Within LDA, GaBP2 (space group #156) (remark: doubtful: the gap is so narrow that the bands may be inverted) is found to have a m_e* of 0.32 m0.

Within PBEsol, TaSbS2 (space group #187) is found to have an electronic density of states near the Fermi level (within about 0.2 eV) of 0.297 states/eV per atom.

Within PBE, TaNb2B6 (space group R-3m) is found to have a transverse elastic wave velocity in the polycrystal of 4.925 km s⁻¹ and a Debye temperature from elastic wave velocities of 772.7 K.

Within PET-OMAD-S (machine-learned potential), Li3Ga2 (space group #166) is found to have a volume of 14.7 Å^3/atom. In the lab, it shows a volume of 15.30 Å³/atom (diffraction).